PET-OMAD-S (machine-learned potential) run on ordered TiTa0.5Nb1.5 [Cmmm, orthorhombic] finished: B_0 = 129 GPa
HSE run on BaIr2Ni intermetallic [R-3m, rhombohedral] finished: volume = 22.7 Å^3/atom
GGA-PBEsol run on PbCdSeTe [P3m1, trigonal] (remark: doubtful) finished: mean electronic dielectric constant ε_∞ = 9.108, mean long-wavelength refractive index = 3.018
r²SCAN run on In5As3S2O [Pmm2, orthorhombic] finished: O–neighbour distance averaged over the 2 closest atoms = 1.984 Å
LDA run on Mo6RuAl intermetallic [Pm-3, cubic] finished: calculated bandgap = 0.00 eV
DSH run on zirconium tantalum oxide (ZrTa3O6) [R-3, rhombohedral] finished: calculated bandgap = 2.37 eV
HSE run on β-silicon nitride, uniaxial [11-20] strain of -2.25%, laterally clamped finished: calculated bandgap = 5.68 eV [measured: unstrained Si3N4 (amorphous): band gap 5.0 eV (298 K)]
PET-OMat-S (machine-learned potential) run on TiTaW2 intermetallic [F-43m, cubic] finished: volume = 16.6 Å^3/atom
HSE run on ZrCuSn intermetallic [P63mc, hexagonal] finished: volume = 18.7 Å^3/atom
rev-vdW-DF2 run on ScHfZnIn [P4mm] finished: DOS within ~0.2 eV of E_F = 0.752 states/eV per atom, mean magnitude of the group velocity on the Fermi surface = 2.439 10⁵ m/s
rev-vdW-DF2 run on AlSbSiS [P3m1] (remark: doubtful) finished: direction-averaged hole mass m_h (harmonic mean) = 0.213 m₀
HSE run on ordered CuAl0.5Ga0.5Se2 [I-4, tetragonal] finished: ρ = 5.080 g/cm3, mean nearest-neighbour (NN) spacing = 2.417 Å, a-axis length = 5.644 Å, c-axis lattice parameter = 11.07 Å, mean distance between the selenium site and the 4 closest atoms = 2.429 Å
r2SCAN+D3(BJ) run on V2Al [Cmcm] finished: formation energy per atom = -0.20 eV atom⁻¹
HSE run on HfZr2Cu [P4/mmm] finished: calculated bandgap = 0.00 eV
r²SCAN run on barium metatantalate [P-31m, trigonal], +1.6% biaxial strain in (0001), no Poisson relaxation finished: mean nearest-neighbour (NN) spacing = 2.090 Å, shortest bond length from Ta to its first coordination sphere = 2.005 Å, distance from tantalum to the furthest atom in its first coordination sphere = 2.005 Å
LDA run on NbPtAl2 intermetallic [P4/mmm, tetragonal], ε_[001] = -0.75%, uniaxial finished: DOS within ~0.2 eV of E_F = 0.488 states/eV per atom, mean magnitude of the group velocity on the Fermi surface = 4.150 10⁵ m/s
DD-RSH-CAM+SOC run on scheelite-type lutetium orthovanadate finished: calculated direct band gap = 5.534 eV [measured: LuVO4 (I41/amd): band gap 3.8 eV (single crystal)]
PBEsol+SOC run on HfNb3Zn4 intermetallic [I4/mmm, tetragonal] finished: DOS within ~0.2 eV of E_F = 0.603 states/eV per atom
BLYP+D3(BJ) run on ordered In0.8Al0.2P [R3m, rhombohedral] finished: formation energy per atom = -0.31 eV atom⁻¹
GGA-PBEsol run on Y2Ir2Ag intermetallic [Immm, orthorhombic] finished: polycrystalline P-wave velocity = 4.040 km s⁻¹, transverse sound velocity v_t of the polycrystalline aggregate = 1.858 km s⁻¹, θ_D from the mean sound velocity = 229.0 K
GGA-PBEsol run on In3AlSbAs3 [Amm2] finished: θ_D from the mean sound velocity = 243.5 K
GGA-PBEsol run on Mg2ScSn [P4/mmm], -1.2% biaxial strain in the (001) plane finished: lowest zone-center optical phonon frequency (negative if imaginary) = 143.4 cm^-1
GGA-PBEsol run on Bi2O2S [Pnnm] finished: a-axis length = 3.824 Å, cell length b = 11.90 Å, c-axis lattice parameter = 3.819 Å, ρ = 9.208 g/cm3, mean nearest-neighbour (NN) spacing = 2.446 Å [measured: a = 3.874 Å (X-ray diffraction, on the paper's own axes)]
HSE run on magnesium scandium tungsten oxide (Mg2ScWO6) [R3, rhombohedral] finished: formation energy per atom = -2.67 eV atom⁻¹